First-principles data

Formula; Symmetry; System; Theory; Remark; Result; measured
tetragonal Ni₃In; I4/mmm, tetragonal; -; MS-PBEl; -; heat of formation -0.02 eV atom⁻¹; Ni3In (P63/mmc): formation enthalpy = -0.122 eV per atom (at 298 K)
Sc3As2S; P-3m1; -; HSE12; -; lowest zone-center optical phonon frequency (negative if imaginary) 120.8 cm⁻¹; -
orthorhombic ordered Cs₀.₅Rb₀.₅LiZnO₂; C222, orthorhombic; under uniaxial strain of +2% in the [001] direction; PBEsol; -; "lowest zone-center optical phonon frequency (negative if imaginary) 41.46 cm⁻¹; mean high-frequency relative permittivity 3.783; n_avg (long-wavelength limit, mean over directions) 1.945"; -
rhombohedral Sc₂ZnO₄; R3m, rhombohedral; at a pressure of 12 GPa; PET-OMat-S (machine-learned potential); -; mean atomic volume 11.7 Å3/atom; -
monoclinic Lu₄N₂TeSSe; Cm, monoclinic; -; PET-MAD-S 1.6 (machine-learned potential); -; mean atomic volume 21.6 Å3/atom; -
monoclinic Au₂CuSn; Pm, monoclinic; -; LDA; doubtful: it includes the strain energy of another functional's geometry; heat of formation 0.01 eV atom⁻¹; -
tetragonal LaHgSbO; P4/nmm, tetragonal; -; MACE-MPA-0 (machine-learned potential); -; heat of formation -1.65 eV atom⁻¹; -
TiTaAl6; P4/mmm; -; PBEsol+SOC; -; density of states within about 0.2 eV of the Fermi energy 0.281 states/eV per atom; -
triclinic Sc₄La₃BiO₁₂; P1, triclinic; -1% (001) biaxial strain; r2SCAN; -; "lowest zone-center optical phonon frequency (negative if imaginary) 39.20 cm⁻¹; mean high-frequency relative permittivity 4.888; n_avg (long-wavelength limit, mean over directions) 2.211"; -
Hf2WSi6; C222; -; r2SCAN; -; "ρ 8.735 g/cm^3; mean NN distance 2.576 angstrom; cell length a 4.803 angstrom; b-axis length 8.444 angstrom; unit-cell parameter c 6.650 angstrom; average distance from the W site to its 10 nearest neighbors 2.715 angstrom"; -
cubic Ni₇Ge; Fm3̄m, cubic; -; MS-B86bl; -; mean atomic volume 10.8 Å3/atom; -
monoclinic ordered Ba₀.₅Ca₀.₅As₆; Pm, monoclinic; -; PBEsol; -; mean atomic volume 23.4 Å3/atom; -
InGa5Sb3As3; P3m1; -; HSE12; -; computed E_gap 0.33 eV; -
Rh2ZnGe; P4/mmm; -; AM05; -; "density of states within about 0.2 eV of the Fermi energy 0.378 states/eV per atom; average Fermi velocity 4.550 10⁵ m/s"; -
rhombohedral MgSnO₃; R3̄c, rhombohedral; -; MACE-MPA-0 (machine-learned potential); -; mean atomic volume 11.8 Å3/atom; -
orthorhombic Hf₂Nb₂CN; Cmmm, orthorhombic; -; PET-OMAD-S (machine-learned potential); -; mean atomic volume 14.6 Å3/atom; -